Calculated properties

Within revPBE0, HfZr₃SSe₇ (#156) is found to have a calculated lowest direct band-gap energy E_dir of 2.423 eV. Within PBEsol, Ca3N2 (P-3m1) (-1.2% biaxial strain in the (10-10) plane) is found to have a calculated lowest direct band-gap energy E_dir of 2.150 eV. Experimentally, unstrained Ca3N2 (α, anti-bixbyite, Ia-3) has a band gap of 1.55 eV. BaSiN₂ (#122) (biaxially strained by +2.4% in the (110) plane, cell otherwise fixed) was studied in HSE06, where its calculated lowest direct band-gap energy E_dir equals 3.616 eV, its strain-induced change in total energy equals 15.01 meV/atom and its mean biaxial stress (tension positive) equals 6.656 GPa. Measurements on unstrained BaSiN2 (Cmce) find a band gap of 4.1 eV (powder, diffuse reflectance). Al₄NPAs₂ (#6) was studied in HSE06, where its calculated lowest direct band-gap energy E_dir equals 0.427 eV. Within B3PW91, wadsleyite (Mg2SiO4) (Imma) is found to have a calculated lowest direct band-gap energy E_dir of 6.924 eV. When Mg2SiO4 (forsterite, olivine, Pnma) is measured, the band gap is 8.8 eV (approximate). Sr₄ZrPb₃O₁₂ (#2) ((010)-plane biaxial strain: -1.6%) was studied in PBEsol, where its calculated lowest direct band-gap energy E_dir equals 1.550 eV. BClBrI (#11) (at a pressure of 2 GPa) was studied in r2SCAN+D3(BJ), where its calculated lowest direct band-gap energy E_dir equals 3.453 eV. Within HSE12s, Cu4ZrS4 (I-42m) is found to have a calculated lowest direct band-gap energy E_dir of 3.261 eV. MgCdO₂ (#160) (at a pressure of 8 GPa) was studied in PBEsol0, where its calculated lowest direct band-gap energy E_dir equals 2.851 eV. Ga₂AlN₃ (#36) was studied in HISS, where its calculated lowest direct band-gap energy E_dir equals 4.918 eV. In experiments on Ga2AlN3 (alloy, P63mc), the band gap is 4.09 eV (film, photoluminescence peak). Within WC, TiPtSi (#216) ((001)-plane biaxial strain: +0.5%) is found to have a calculated lowest direct band-gap energy E_dir of 1.675 eV. Within r2SCAN+rVV10, monoclinic Sc₂O₃ (under uniaxial strain of -1.5% in the [001] direction) is found to have a calculated lowest direct band-gap energy E_dir of 4.331 eV. Experimentally, unstrained Sc2O3 (Ia-3) has a band gap of 6.0 eV (approximate). Within PBEsol, CaBi₂O₄ (#12) is found to have a calculated lowest direct band-gap energy E_dir of 2.030 eV. CdHgS₂ (#26) was studied in HSE06, where its calculated lowest direct band-gap energy E_dir equals 1.278 eV. Within M06, Cd₂ZrO₄ (#55) is found to have a calculated lowest direct band-gap energy E_dir of 3.604 eV. BaSr₂Zn₃O₆ (#5) (at a pressure of 6 GPa) was studied in DD-r2SCANH, where its calculated lowest direct band-gap energy E_dir equals 5.301 eV. Al₆PAs₄Sb (#156) (in the unit cell of Ga₆PAs₄Sb) was studied in PBEsol+D3(BJ), where its calculated lowest direct band-gap energy E_dir equals 0.572 eV. SiSe₂ (#72) (at a pressure of 4 GPa) was studied in GW (G0W0 from HSE06), where its calculated lowest direct band-gap energy E_dir equals 3.272 eV. Within v2-sregTM, MgCd₃Te₄ (#25) is found to have a calculated lowest direct band-gap energy E_dir of 1.420 eV. SiC (#44) (at a pressure of 15 GPa) was studied in HSE06, where its calculated lowest direct band-gap energy E_dir equals 2.470 eV. Experiment gives SiC (cubic, F-43m) at ambient pressure a smallest direct gap of 6.0 eV (300 K). Within AM05+U, CdZn2O3 (P3m1) is found to have a calculated lowest direct band-gap energy E_dir of 0.456 eV. Within HSE06, BaSrAsI (R3m) (+0.8% biaxial strain in the (11-20) plane) is found to have a calculated lowest direct band-gap energy E_dir of 2.110 eV, a strain-induced change in total energy of 0.793 meV/atom and a mean biaxial stress (tension positive) of 0.400 GPa. Within sX-LDA, Bi3InSe3Te3 (R3m) is found to have a calculated lowest direct band-gap energy E_dir of 0.834 eV. Within evGW0@r2SCAN, Cd₂Be₂S₃Se (#160) is found to have a calculated lowest direct band-gap energy E_dir of 2.917 eV. Within r2SCAN+rVV10, YIn₂GaN₄ (#25) is found to have a calculated lowest direct band-gap energy E_dir of 1.104 eV. Within HSE06, Cd₃Hg₂SSe₄ (#160) is found to have a calculated lowest direct band-gap energy E_dir of 0.564 eV. Within HSE06, AlNbO₄ (#119) (initial structure: I4̄m2) is found to have a calculated lowest direct band-gap energy E_dir of 3.245 eV and a direction-averaged hole mass m_h (harmonic mean) of 2.610 m_0. In₂Al₂N₃As (#5) was studied in HSE06, where its calculated lowest direct band-gap energy E_dir equals 0.913 eV. Within B1WC, SnHgS₂ (#5) is found to have a calculated lowest direct band-gap energy E_dir of 1.359 eV. Within HSE06, K₂ZnGeO₄ (#82) (in the unit cell of K₂CdGeO₄) is found to have a calculated lowest direct band-gap energy E_dir of 4.339 eV. Sn₂GeSi₅ (#156) ((0001)-plane biaxial strain: +0.8%) was studied in HISS+SOC (remark: doubtful), where its calculated lowest direct band-gap energy E_dir equals 0.345 eV. Cs2TlVSe4 (I-42m) (-2.25% uniaxial strain along [110]) was studied in r2SCANh, where its calculated lowest direct band-gap energy E_dir equals 2.507 eV, its strain-induced change in total energy equals 0.145 meV/atom and its tension-positive uniaxial stress equals -0.056 GPa.